r2SCAN meta-GGA run on Al3PtY4 (Pmm2), -3% biaxial strain in the (010) plane finished: lattice constant a = 3.773 Å, lattice constant b = 4.512 Å, lattice constant c = 10.95 Å, density = 5.625 g/cm³, mean distance to the nearest neighbour = 2.848 Å, shortest distance from Al to its first shell of neighbours = 2.722 Å
r2SCAN meta-GGA run on AsAu2Cs4P (Amm2) finished: volume = 36.2 Å³ per atom
HSE06+D3 run on SiH3F (P21/c), +2.25% shear strain between [001] and [010] finished: computed band gap = 7.61 eV
v2-sregTM run on Co5Cu2Ru (P-6m2), +3.38% shear strain between [11-20] and [0001] finished: density of states within about 0.2 eV of the Fermi level = 0.910 states/eV per atom, spin polarisation near the Fermi level = -47.18 %, largest spin moment on one atom = 1.708 μB
HSE06 hybrid DFT run on lanthanum oxide (Pnma) finished: computed band gap = 3.90 eV [lab value: La2O3 (P-3m1): band gap = 5.4 eV]
GLLB-SC run on C6H8N2O2 (P2_1/c), at 3 GPa finished: computed smallest direct gap = 3.393 eV
HSE06 hybrid DFT run on trirutile LiNbO6W finished: onset of strong absorption (10 per μm) = 4.695 eV, reflectance at 589 nm = 14.33 %, refractive index at 589 nm = 2.218, extinction coefficient at 589 nm = 0.000, refractive index at 193 nm = 2.315, extinction coefficient at 193 nm = 1.320
PET-OMat-S (machine-learned potential) run on LiRu2Sc4 (R-3m) finished: volume = 19.0 Å³ per atom
HSE06 hybrid DFT run on Br2Cl2MgNa2 (I4/mmm) finished: computed smallest direct gap = 5.169 eV, hole mass (harmonic mean over directions) = 1.404 m_e
AM05 run on GeLaMn (Pmmn), spins parallel finished: density of states within about 0.4 eV of the Fermi level = 0.960 states/eV per atom, spin polarisation near the Fermi level = -41.66 %, largest spin moment on one atom = 1.965 μB [lab value: GeLaMn (P4/nmm): ordered moment = 3.58 μB (for Mn, 2 K, neutron powder diffraction)]
optB86b-vdW run on Ag4Ni (Immm) finished: computed band gap = 0.00 eV
mBEEF run on Cd2PbSSe2 (P3m1) (remark: doubtful: it includes the strain energy of another functional's geometry) finished: energy of formation = -0.51 eV per atom
DFT-LDA run on AlCa5In4 (P4/mmm) (remark: doubtful: it includes the strain energy of another functional's geometry) finished: energy of formation = -0.47 eV per atom
v2-sregTM run on Sb2TaTi5 (P-4m2) finished: computed band gap = 0.00 eV
r2SCAN meta-GGA run on Fe2Se6Sr (P-31m), at 1.5 GPa (remark: doubtful: it relaxed to a cell whose proportions differ from the given one's by over 8%) finished: computed band gap = 0.00 eV
PET-OMAD-S (machine-learned potential) run on Cr3Ir (Pm-3n), at 5 GPa finished: volume = 11.9 Å³ per atom [lab value: Cr3Ir (Pm-3n) at ambient pressure: volume = 12.71 Å³/atom (diffraction)]
r2SCAN meta-GGA run on Cu3F8Se (C222), on the lattice of Cu3TeF8 finished: mean distance to the nearest neighbour = 1.978 Å, mean distance from the Se site to its 6 nearest neighbours = 1.965 Å
CHGNet 0.3.0 (machine-learned potential) run on Ta4InGa (C2/m), +1% biaxial strain in the (001) plane (remark: doubtful: it relaxed to a cell whose proportions differ from the given one's by over 8%) finished: volume = 18.3 Å³ per atom
GW (G₀W₀@HSE06) run on indium oxide (Cmc2_1), -1.5% biaxial strain in the (001) plane finished: computed smallest direct gap = 3.498 eV [lab value: unstrained In2O3 (Ia-3): band gap = 2.7 eV]
DFT (PBEsol) run on CrK2Se2 (Ibam) (remark: not the ground state) finished: energy of formation = -0.74 eV per atom
DFT (PBEsol) run on SiW7 (I4/mmm), on the lattice of Ta7Si finished: density of states within about 0.2 eV of the Fermi level = 0.554 states/eV per atom
LC-ωPBE run on Cd6O8Ti (Fm-3m), at 6 GPa finished: computed band gap = 7.05 eV
r²SCAN+SOC run on Mn4Ti5W (P4/mmm), at 4 GPa finished: density of states within about 0.2 eV of the Fermi level = 1.067 states/eV per atom
DFT (PBEsol) run on NiTiY (Pnma) finished: energy of formation = -0.27 eV per atom